[r2SCAN meta-GGA] YScFe2CGe2 [Cm, #8], (010) surface, film thickness 9.6 Å (remark: doubtful): magnetization M = 0.26 μ_B/atom
[HSE06 hybrid DFT] V6Ga2C [I4/mmm, #139], (101) surface, film thickness 17.6 Å (remark: doubtful: it includes the strain energy of another functional's geometry): surface energy per unit area = 2.48 J/m^2
[HISS] Ca2Au6Sb [P-3m1, #164], (10-10) surface, film thickness 16.5 Å (remark: doubtful: it includes the strain energy of another functional's geometry): surface energy per unit area = 0.84 J/m^2
[MS1] CdIn5Al2Sb8 [P-4, #81], pair arrangement: intermediate (remark: doubtful: it includes the strain energy of another functional's geometry): defect pairing energy (negative when pairing is favourable) = 0.096 eV
[HISS] Ta5TiFe2 [P-4m2, #115] (remark: doubtful: the cells may differ in a second way, such as a distortion that only some of them made, so their differences needn't come from the stated change): energy of mixing ΔE_mix (reference states: Ta3Fe and Ti3Fe, both in space group Pm-3n) = 1.126 meV atom⁻¹
[r2SCAN meta-GGA] AlB2-type ScB2 [P6/mmm, #191], magnesium substitutional on scandium (MgSc), substitution level 1/8: lattice parameter a = 3.134 Å, unit-cell parameter c = 3.526 Å, average of the 12 shortest interatomic distances from the doping site = 2.540 Å, change in average atomic volume = -0.545 %
[GGA-PBEsol] NbAl5 [C2/c, #15], tungsten substitutional on niobium (WNb), substitution level 1/6 (remark: doubtful: the average over energy may be far from the value at the Fermi level itself, and can even change the other way): density of states N(E) averaged over approximately EF ± 0.4 eV = 0.262 states/eV per atom
[SOGGA11] Ba3Sr3ZrO8 [C2/m]: bulk modulus B = 67 GPa
[r²SCAN+SOC] CaTl2Br4 [C2/m, #12]: calculated minimum direct band gap = 3.708 eV
[r²SCAN+rVV10] La2NiPtO6 [C2/m, #12] (remark: not the ground state): max. atomic spin moment ms = 1.614 μ_B
[DFT-LDA] WSb2S [C2/m, #12], (010) surface, film thickness 4.8 Å (remark: doubtful: it includes the strain energy of another functional's geometry): surface energy per unit area = 1.06 J/m^2
[HSE06 hybrid DFT] w-BN [P6_3mc, #186], chlorine substitutional on nitrogen (ClN), 2.78% Cl substitution (remark: doubtful: the cell's symmetry or starting geometry may have kept it from a lower structure): calculated largest spacing between adjacent energy levels near the Fermi level = 4.772 eV, calculated HOMO-LUMO gap = 0.312 eV, net spin magnetisation per cell = 2 μ_B, max. atomic spin moment ms = 0.173 μ_B [experimental value: undoped BN (hexagonal, P63/mmc): band gap = 6.4 eV (approximate)]
[r²SCAN+SOC] In3CuAl3Ge2 [P-62m, #189]: density of states N(E) averaged over approximately EF ± 0.4 eV = 0.366 states/eV per atom
[HSE06 hybrid DFT] Zr3Ir2RhGa3 [P-62m, #189], (10-10) surface, film thickness 18.6 Å (remark: doubtful: it includes the strain energy of another functional's geometry): surface energy per unit area = 2.26 J/m^2
[r2SCAN meta-GGA] Zr2Pd3NiAl2 [P3m1, #156], (11-20) surface, film thickness 6.3 Å: surface energy per unit area = 1.91 J/m^2
[HSE06 hybrid DFT] La2Ir2O7 [Fd-3m, #227], nitrogen substitutional on oxygen (NO) (next to 4 La), substitution level 1/28: density of states N(E) averaged over approximately EF ± 0.4 eV = 0.295 states/eV per atom
[optB88-vdW] CaLaS2 [P4/mmm, #123], (110) surface, film thickness 8.6 Å (remark: doubtful): density of states N(E) averaged over approximately EF ± 0.2 eV = 0.299 states/eV per atom
[r2SCAN meta-GGA] Sc8Mg3ZnGa4 [Pm-3m]: density = 4.074 g/cm3, mean nearest-neighbour distance = 2.917 Å, lattice parameter a = 6.816 Å, average distance between Zn and its 8 nearest neighbours = 2.882 Å, average distance between Mg and its 8 nearest neighbours = 2.975 Å
[r2SCAN meta-GGA] BeAg2SnS4 [I-42m, #121], (100) surface, film thickness 5.2 Å: surface energy per unit area = 0.69 J/m^2
[DFT-LDA] CaCu2Sb2O4Se2 [I4/mmm, #139], neutral interstitial selenium (Se_i), relative to the pure elements, supercell of 44 atoms (remark: doubtful: it includes the strain energy of another functional's geometry): E_f = 1.08 eV
[PET-OMAD-S (machine-learned potential)] HfZr3Sb2P2 [P3m1, #156], bromine substitutional on phosphorus (BrP) (next to 3 Hf and 3 Zr), substitution level 1/8: substitution energy = 2.54 eV
[HISS] LiBaInCl6 [P312], (11-20) surface, 6.6 Å film: ionisation energy = 8.85 eV
[HSE06 hybrid DFT] Mg2SnGeO6 [C2/m, #12]: enthalpy of formation = -2.06 eV atom⁻¹
[r²SCAN+rVV10] Cs2NaMnH6 [P-3m1, #164], (11-20) surface, film thickness 6.2 Å: E_vac − E_CBM = 1.14 eV
[GGA-PBEsol] Nb2Ru3Al [P4/mmm]: density of states N(E) averaged over approximately EF ± 0.2 eV = 0.836 states/eV per atom
[optPBE-vdW] Hf3N [P6322], (11-20) surface, 13.8 Å film: vacuum work function = 3.56 eV
[r²SCAN+D3(BJ)-ATM] Al6P2As3Sb [P3m1, #156], tin substitutional on arsenic (SnAs) (site 3 of 3), substitution level 1/9: substitution energy = 2.54 eV
[mBEEF] Cu3Au-type MnNi3, rhenium substitutional on nickel (ReNi), substitution level 1/24 (remark: doubtful: it includes the strain energy of another functional's geometry): substitution energy = 1.09 eV
[HISS] ZrNb2N3 [R32, #155], carbon substitutional on nitrogen (CN), 4.17% C substitution: density of states N(E) averaged over approximately EF ± 0.4 eV = 0.256 states/eV per atom
[r2SCAN meta-GGA] RuTlF6 [R-3, #148]: lattice parameter a = 5.524 Å, unit-cell parameter c = 15.47 Å [experimental value: a = 7.6 Å (powder XRD)]
[r2SCAN meta-GGA] MnPdTe2 [R3m, #160], 2D slab, 1-layer slab (remark: doubtful: it includes the strain energy of another functional's geometry): enthalpy of formation = -0.36 eV atom⁻¹
[SevenNet-0+D3(BJ) (machine-learned potential)] K2Ag2ZrS4 [C2, #5], neutral zirconium-on-silver antisite defect (ZrAg) (site 1 of 2), relative to the pure elements, supercell of 36 atoms: E_f = -2.21 eV